Within HSE06, Co5Mo3 (Cmmm) is found to have a computed energy gap of 0.00 eV.
Ge11Sn (C222) was studied in vdW-DF3-opt2, where its electronic density of states near the Fermi level (within about 0.4 eV) equals 0.059 states/eV per atom.
The (10-10) surface of IrRhTa (P63/mmc) (3.8-Å-thick slab) was studied in rMS-RPBEl (remark: doubtful: it includes the strain energy of another functional's geometry), where its surface energy σ equals 2.36 J/m².
Cd substituting for Ca in Sr3Ca2Al5Sn (P-6m2) (25% Cd) was studied in revTPSS, where its electronic density of states near the Fermi level (within about 0.4 eV) equals 0.457 states/eV per atom.
ordered Cd0.2Mg0.8O (I-4) was studied in N12, where its volume per atom equals 12.3 Å^3/atom.
Within HSE06, the (001) surface of Cu3PtZn (C2/m) (16.5-Å-thick slab) is found to have an electronic density of states near the Fermi level (within about 0.2 eV) of 0.235 states/eV per atom.
Cs6Fe2O5 (Cm) was studied in PBEsol, where its highest spin magnetic moment among all atomic sites equals 2.941 Bohr magnetons.
The (100) surface of Zn5SSe2Te2 (I-4m2) (8.2 Å film) was studied in r²SCAN, where its surface energy σ equals 0.36 J/m².
The S_O defect (site 2 of 3) in distrontium stannate (Sr2SnO4) (P42/ncm) (substitution level 1/16) was studied in LC-ωPBE, where its computed largest spacing between adjacent energy levels near the Fermi level equals 8.835 eV and its computed gap between the highest occupied and lowest unoccupied levels equals 8.835 eV. In the lab, undoped Sr2SnO4 (Cmce) shows an optical gap of 4.6 eV (roughly, at an unstated temperature, by optical absorption).
Within PBEsol, BaMnP2Se8 (P-3) is found to have a highest spin magnetic moment among all atomic sites of 2.578 Bohr magnetons.
S substituting for P in La8As3P3N (R-3m) (1 in 6) was studied in MACE-MPA-0 (machine-learned potential), where its substitution energy equals -1.25 eV.
TaGaOBr3Cl (P1) was studied in rev-vdW-DF2, where its hole effective mass (harmonic mean over directions) equals 0.731 m₀ and its mixing enthalpy with respect to C2 TaGaOCl4 and C2 TaGaOBr4 equals 1.042 meV per atom.
The neutral In_Mg defect in F5InMg (C2/c) (simulation box of 28 atoms) was studied in r²SCAN, where its mean radial shift ⟨Δr⟩ of the defect's first neighbours (negative if inward) equals 0.106 Å and its largest displacement of a host atom equals 0.333 Å.
The (100) surface of Ag2LaPd5 (I4/mmm) (6.2-Å-thick slab) was studied in AM05 (remark: doubtful: it includes the strain energy of another functional's geometry), where its surface energy σ equals 1.42 J/m².
Within PBEsol, the neutral Al_Sc defect (next to 4 Ag and 4 Al) in AgAl3Sc4 (Pmmm) (simulation box of 32 atoms) is found to have an electronic density of states near the Fermi level (within about 0.4 eV) of 0.674 states/eV per atom.
Within N12, Al2As5Ga2In3P2 (Cm) is found to have a ΔHf of -0.27 eV per atom.
The Au_Ni defect in GaLa2Ni2 (P4/mbm) (substitution level 1/12) was studied in r²SCAN, where its electronic density of states near the Fermi level (within about 0.4 eV) equals 0.678 states/eV per atom.
Within PBEsol, Fe5Ir (Cmmm) (remark: without LO-TO splitting) is found to have a maximum zone-center phonon frequency (no LO-TO splitting) of 313 cm-1.
The (101) surface of Ti3Mo2Zn (P4/mmm) (6.0 Å film) was studied in r2SCAN+SOC (remark: doubtful: it includes the strain energy of another functional's geometry), where its surface energy σ equals 2.40 J/m².
Within PBEsol, anti-ReO3 tricopper nitride is found to have a computed gap between the highest occupied and lowest unoccupied levels of 0.000 eV and a computed largest spacing between adjacent energy levels near the Fermi level of 1.058 eV. When it is measured, the band gap is 1.75 eV.
dysprosium oxysulfide (Dy2O2S) (P-3m1) was studied in r²SCAN, where its highest spin magnetic moment among all atomic sites equals 4.835 Bohr magnetons. As measured, it has an ordered moment of 4.41 μB (for Dy, 1.5 K).
Within r2SCAN+rVV10, a neutral Re-on-Se antisite in Re2SeTe3 (P-1) (36-atom cell, from the pure elements) is found to have a formation energy of 5.54 eV.
The Ag_Au defect (14-fold site) in Au4In2LaSc (R-3m) (substitution level 1/16) was studied in HSE06, where its electronic density of states near the Fermi level (within about 0.4 eV) equals 0.372 states/eV per atom.
Within HSE06, the (100) surface of Nb6PdW (I4/mmm) (6.9-Å-thick slab) is found to have an electronic density of states near the Fermi level (within about 0.2 eV) of 0.981 states/eV per atom.
Within SevenNet-l3i5 (machine-learned potential), TaNi2Al (Fm-3m) is found to have a volume per atom of 13.3 Å^3/atom.
Ag3PSe4 (Pmn21) was studied in HLE17, where its computed largest spacing between adjacent energy levels near the Fermi level equals 1.090 eV and its computed gap between the highest occupied and lowest unoccupied levels equals 1.090 eV.
The Te_I defect in AgBa2IO6 (R-3) (substitution level 1/4) was studied in PBEsol+D3(BJ), where its computed largest spacing between adjacent energy levels near the Fermi level equals 0.417 eV and its computed gap between the highest occupied and lowest unoccupied levels equals 0.000 eV.
Within LDA, the S_O defect in CuLaO3 (R-3c) (substitution level 1/24) (remark: doubtful: it includes the strain energy of another functional's geometry) is found to have a substitution energy of 3.34 eV.
Within HSE06, the P_N defect (next to 3 Hf and 3 Zr) in C3Hf3NZr (Cm) (substitution level 1/6) is found to have an electronic density of states near the Fermi level (within about 0.4 eV) of 0.128 states/eV per atom.
The Sc_Y defect in yttrium tetraboride (YB4) (P4/mbm) (substitution level 1/8) was studied in r2SCAN+SOC, where its electronic density of states near the Fermi level (within about 0.4 eV) equals 0.114 states/eV per atom.
Within PBEsol, the (10-10) surface of Hf5In (P-62m) (18.8-Å-thick slab) is found to have an electron work function of 3.34 eV.
The (001) surface of HfMo2Ta6 (C2/m) (9.4-Å-thick slab) was studied in SCAN+rVV10 (remark: doubtful: it includes the strain energy of another functional's geometry), where its surface energy σ equals 2.92 J/m².